formula; symmetry; case; method; remark; electron work function [eV]; lab value
AlInPt(110) slab; F-43m, #216; 4.4 Å slab; PBE; -; 4.03; -
Cu3Ni(010) slab; C2/m, #12; 6.3 Å slab; LDA; -; 4.84; -
Pt3Ti3Ge2Si(100) slab; I-4m2, #119; 4.2 Å slab; PBE; -; 4.41; -
CuNiRu2(11-20) slab; R-3m, #166; 6.5 Å slab; PBEsol; -; 4.70; -
MoW2Ta2(110) slab; I4mm, #107; 9.1 Å slab; PBEsol; -; 4.76; -
YCI; -; neutral vacancy on the Y sublattice (VY) in a sheet, supercell of 24 atoms; LDA; doubtful; 5.34; -
WMoB4; R3m; (11-20) surface, 7.5 Å film; PBE; -; 4.95; -
dibismuth tritelluride; -; Br at the Te position (BrTe) (3-fold site) in a sheet, 4.76% Br-doped; PBEsol; doubtful; 4.11; -
titanium monosilicide(010) slab; Cmmm, #65; 8.4 Å slab; revPBE; -; 3.46; -
HfSTe; C2/m, #12; two-dimensional (2D) nanosheet, 2L; PBE+D3(BJ); -; 4.88; -
osmium(IV) oxide(001) slab; P42/mnm, #136; 6.4 Å slab; PBEsol; -; 4.17; -
WC-type tantalum(III) nitride(11-20) slab; -; 7.3 Å slab; PBEsol; -; 4.49; TaN (phase not stated): work function 4.3 eV (film, approximate, gate metal)
PdNiSi2; Pmc21; (010) surface, 17.8 Å film; PBE; -; 4.29; -
trinickel disulphide; -; slab cut parallel to the (10-11) plane, ~12 Å thick, outermost Ni replaced by Mg; PBE; -; 4.38; -
calcium boride(110) slab; Pm-3m, #221; 11.7 Å slab; LDA; -; 5.34; CaB6 (Pm-3m): work function 2.86 eV (thermionic emission)
CSi2; Imma; (100) surface, 7.7 Å film; PBE; -; 4.41; -
MoVN2(10-10) slab; P-3m1, #164; 9.6 Å slab; PBE; -; 4.31; -
dinickel boride(100) slab; I4/mcm, #140; 9.9 Å slab; PBE; -; 4.38; -
SnMg3; -; slab cut parallel to the (0001) plane, ~10 Å thick, outermost Mg replaced by Zn; PBE; -; 3.83; -
Ti3Sn; Cmcm; (001) surface, 4.7 Å film; r2SCAN+rVV10; -; 4.35; -
PtPdSi2; Pmc21; (010) surface, 12.0 Å film; r²SCAN; -; 4.76; -
Ag3Al; Pmmn; (100) surface, 9.2 Å film; LDA; -; 4.84; -
Ga2Al3; C2/m; (010) surface, 5.9 Å film; PBE; -; 4.24; -
SnZnNiFe(110) slab; P4mm, #99; 6.4 Å slab; PBE; -; 4.42; -
Nb2Se3(010) slab; P21/m, #11; 6.9 Å slab; r²SCAN; -; 4.96; -
Fe2CaP2; -; slab cut parallel to the (101) plane, ~7 Å thick, outermost P replaced by As; r²SCAN; doubtful; 4.73; -
nickeline (nickel monoarsenide); P63/mmc, #194; (11-20) surface, 5.5 Å slab; revPBE; -; 4.62; -
FeNi; -; slab cut parallel to the (110) plane, film thickness ~9 Å, {100}-oriented with respect to the parent cubic axes, Ru in place of the outermost Fe; PBEsol; -; 4.98; -
TiSSe; -; neutral Se vacancy in a sheet, 36-atom cell; PBE; doubtful; 5.24; -
CV2(10-10) slab; P-3m1, #164; 9.9 Å slab; PBE; -; 2.77; -
NiRuMo(001) slab; C2/m, #12; 12.0 Å slab; r²SCAN; -; 4.82; -
1T-vanadium(IV) telluride; -; two-dimensional (2D) nanosheet, 2L; rev-vdW-DF2; -; 4.84; VTe2 (P-3m1): work function 4.7 eV (film, 1 layer, (001) face, 300 K, synchrotron photoemission)